{"formula": "Al2 As6 B3 Ga1", "sg": "Cm", "xc": "rev-vdW-DF2", "remark": "doubtful: it includes the strain energy of another functional's geometry", "excess enthalpy over a mechanical mixture of Cm GaAl₅As₆ and Cm GaB₅As₆ [meV per atom]": 101.2}
{"formula": "Ge2 N4 Si1", "sg": "P2₁/m", "case": "neutral Ge vacancy (site 2 of 2), 28-atom cell, chemical potentials of the pure elements", "xc": "SevenNet-l3i5 (machine-learned potential)", "energy of formation [eV]": 8.98}
{"formula": "Hf1 N8 Zr7", "sg": "C2/m", "case": "neutral Zr vacancy (site 3 of 4), 32 atoms/cell", "xc": "PBE", "electronic DOS in a window of about ±0.4 eV centered on the Fermi energy [states/eV per atom]": 0.281}
{"formula": "A15 tantalum metal", "xc": "PBEsol", "length of lattice vector a [angstrom]": 5.255, "theoretical density [g/cm³]": 16.56, "average nearest-neighbor distance ⟨d_NN⟩ [angstrom]": 2.705, "smallest interatomic separation [angstrom]": 2.627, "measured": "a = 5.295 Å (A15 (beta-W type), 293 K, powder X-ray diffraction); Ta (Im-3m): density 16.67 g/cm³ (polycrystal, machined from rod)"}
{"formula": "tantalum digermanide", "sg": "P3₂12", "case": "neutral Ge vacancy, 27 atoms/cell", "xc": "PBEsol", "electronic DOS in a window of about ±0.4 eV centered on the Fermi energy [states/eV per atom]": 0.327}
{"formula": "Al1 Cu2 In1 Se4", "sg": "I-4", "xc": "r2SCAN", "Debye temperature (elastic) [K]": 264.4}
{"formula": "Cd1 Mo1 O6 Si1", "sg": "P312", "case": "neutral Mo self-interstitial, 27-atom cell, chemical potentials of the pure elements", "xc": "PBEsol", "remark": "doubtful", "energy of formation [eV]": 1.68}
{"formula": "cesium manganese trichloride", "sg": "R3m", "case": "neutral Cs vacancy (site 3 of 3), 30-atom cell, chemical potentials of the pure elements", "xc": "PBE", "remark": "doubtful: it includes the strain energy of another functional's geometry", "energy of formation [eV]": 4.02}
{"formula": "indium(III) antimonide", "case": "film, in (100) orientation,, around 8 angstroms thick, outermost antimony swapped out for phosphorus", "xc": "PBEsol", "electronic DOS in a window of about ±0.2 eV centered on the Fermi energy [states/eV per atom]": 0.636}
{"formula": "Ga1 In1 N4 Y2", "sg": "P-42m", "case": "In-site Cd, 1 out of 4", "xc": "PBE", "remark": "doubtful", "net μ_spin per cell [μ_B]": 0.155, "highest spin magnetic moment among all atomic sites [μ_B]": 0.010}
{"formula": "La1 Nb2 O8 Y1", "sg": "C2", "case": "neutral Nb vacancy (site 2 of 2), 24 atoms/cell", "xc": "HSE06@PBE", "calculated widest band gap in the vicinity of the Fermi level [eV]": 3.153, "calculated highest occupied to lowest unoccupied eigenvalue gap [eV]": 2.031, "net μ_spin per cell [μ_B]": 1, "highest spin magnetic moment among all atomic sites [μ_B]": 0.267}
{"formula": "silver bismuth disulfide (11-20)", "sg": "R-3m", "case": "film thickness 4.0 Å", "xc": "PBEsol", "average nearest-neighbor distance ⟨d_NN⟩ [angstrom]": 2.415, "slab thickness d between the centres of the outermost atoms [angstrom]": 2.043, "smallest interatomic separation [angstrom]": 2.376}